Calculated properties

Ga<sub>2</sub>In<sub>3</sub>AlAs<sub>2</sub>P<sub>4</sub> (space group C2, monoclinic) was studied in PBEsol, where its hole effective mass (harmonic mean over directions) equals 0.154 m0, its Voigt–Reuss–Hill shear modulus equals 36.72 GPa, its aggregate Young's modulus Y (VRH) equals 93.92 GPa, its maximum zone-centre phonon frequency ω<sub>max</sub> of the modelled cell equals 402.8 1/cm, its In<sub>2</sub>GaAsP<sub>2</sub>–Al<sub>2</sub>GaAsP<sub>2</sub> mixing energy (I-4m2 endmembers as reference) equals 1.947 meV atom⁻¹ and its Poisson's ratio ν<sub>H</sub> in the Hill approximation equals 0.279.
SiGeO4 (space group I-4) was studied in r2SCAN+D3(BJ), where its maximum zone-centre phonon frequency ω<sub>max</sub> of the modelled cell equals 1107 1/cm and its SiO<sub>2</sub>–GeO<sub>2</sub> mixing energy (I-42d endmembers as reference) equals 10.04 meV atom⁻¹.
Experimentally, unstrained AgCl (Fm-3m) has a static permittivity of 11.14 (290 K). Within PBEsol, rock salt silver chloride (space group Fm-3m, cubic) (ε_[111] = -1.6%, uniaxial) is found to have a low-frequency dielectric constant of 12.
As measured, MgMoO4 (C2/m) has an optical gap of 4.97 eV (the energy at which the edge's Urbach tails converge, from 100 to 500 K, by optical absorption, on a single crystal). Within HSE06, magnesium molybdate (MgMoO<sub>4</sub>) (space group Cmcm, orthorhombic) is found to have a computed direct band gap of 5.494 eV.
Nb<sub>2</sub>TaSi<sub>3</sub>C<sub>6</sub> (space group P3m1, trigonal) was studied in PET-MAD-S 1.6 (machine-learned potential), where its K<sub>0</sub> equals 203 GPa.
Within LDA, C2ZnN2S2 (space group P21/c) (remark: doubtful: it includes the strain energy of another functional's geometry) is found to have a formation energy from the elements of 0.1 eV/atom.
CsKZrF6 (space group P312) (-1.5% biaxial strain in the (10-10) plane) was studied in PBEsol, where its lowest optical phonon frequency at Γ (imaginary shown as negative) equals 25.77 1/cm, its average ε<sub>∞</sub> equals 1.961 and its mean long-wavelength refractive index equals 1.401.
Within PBEsol, NiLaO<sub>2</sub> (space group P4/mmm, tetragonal) is found to have a density of states N(E) averaged over approximately E<sub>F</sub> ± 0.2 eV of 0.317 states/eV per atom, an average Fermi velocity of 4.844 10⁵ m/s, a spin polarization near E<sub>F</sub> of -6.69 % and a maximum site-projected spin moment of 0.094 μ_B.